ZrSb [Cmcm] by r²SCAN (remark: the magnetic order is undecided) => site magnetic moment (max.) 0.08 Bohr magnetons, magnetisation μ$_{0M}$ 0.03 T, spin polarization ratio at the Fermi energy (absolute value) 28 %, energy change from FM to the most stable non-FM ordering 1 meV per magnetic atom
monoclinic MnMgS$_{4}$ [P2$_{1}$/c] by r²SCAN => site magnetic moment (max.) 4.31 Bohr magnetons, magnetisation μ$_{0M}$ 0.00 T, energy change from FM to the most stable non-FM ordering -61 meV per magnetic atom
tetragonal Ru$_{6}$Sc$_{7}$N$_{2}$ [I4/mmm] by r2SCAN+rVV10 (remark: the magnetic order is undecided) => site magnetic moment (max.) 0.42 Bohr magnetons, magnetisation μ$_{0M}$ 0.00 T, spin polarization ratio at the Fermi energy (absolute value) 0.0 %, energy change from FM to the most stable non-FM ordering -1 meV per magnetic atom
hexagonal Rh$_{3}$TlTe$_{2}$ [P6/mmm] by r²SCAN (remark: the magnetic order is undecided) => site magnetic moment (max.) 0.18 Bohr magnetons, magnetisation μ$_{0M}$ 0.06 T, spin polarization ratio at the Fermi energy (absolute value) 12 %, energy change from FM to the most stable non-FM ordering 2 meV per magnetic atom
La2ZnCoO6 [R-3] by r2SCAN+U => site magnetic moment (max.) 1.07 Bohr magnetons, magnetisation μ$_{0M}$ 0.00 T, energy change from FM to the most stable non-FM ordering -3 meV per magnetic atom
cubic Pd$_{3}$CuO$_{3}$ [Pm$\bar{3}$m] by r²SCAN => site magnetic moment (max.) 0.48 Bohr magnetons, magnetisation μ$_{0M}$ 0.15 T, spin polarization ratio at the Fermi energy (absolute value) 29 %, energy change from FM to the most stable non-FM ordering 27.1 meV per magnetic atom
orthorhombic Ir$_{2}$ThGdH$_{4}$ [Amm2] by r²SCAN (remark: the magnetic order is undecided) => site magnetic moment (max.) 6.92 Bohr magnetons, magnetisation μ$_{0M}$ 0.00 T, spin polarization ratio at the Fermi energy (absolute value) 0.0 %, energy change from FM to the most stable non-FM ordering -2.3 meV per magnetic atom
cubic CrBaH$_{3}$ [Pm$\bar{3}$m] by r2SCAN+rVV10 => site magnetic moment (max.) 3.22 Bohr magnetons, magnetisation μ$_{0M}$ 0.79 T, spin polarization ratio at the Fermi energy (absolute value) 3 %, energy change from FM to the most stable non-FM ordering 132 meV per magnetic atom
orthorhombic CrLi$_{2}$O$_{3}$ [Fddd] by r2SCAN+U => site magnetic moment (max.) 1.67 Bohr magnetons, magnetisation μ$_{0M}$ 0.00 T, energy change from FM to the most stable non-FM ordering -9 meV per magnetic atom
tetragonal Mn$_{2}$CsP$_{2}$ [I4/mmm] by r²SCAN => site magnetic moment (max.) 3.50 Bohr magnetons, magnetisation μ$_{0M}$ 0.00 T, spin polarization ratio at the Fermi energy (absolute value) 0.0 %, energy change from FM to the most stable non-FM ordering -258 meV per magnetic atom; vs experimental value: ordered moment 2.94 μB (for Mn, 3.5 K, neutron powder diffraction)
orthorhombic VO$_{3}$H$_{2}$ [Amm2] by r2SCAN+rVV10 => site magnetic moment (max.) 0.69 Bohr magnetons, magnetisation μ$_{0M}$ 0.00 T, energy change from FM to the most stable non-FM ordering -13 meV per magnetic atom
orthorhombic PdCl$_{3}$ [Immm] by r2SCAN+rVV10 (remark: the magnetic order is undecided) => site magnetic moment (max.) 0.18 Bohr magnetons, magnetisation μ$_{0M}$ 0.02 T, energy change from FM to the most stable non-FM ordering 1 meV per magnetic atom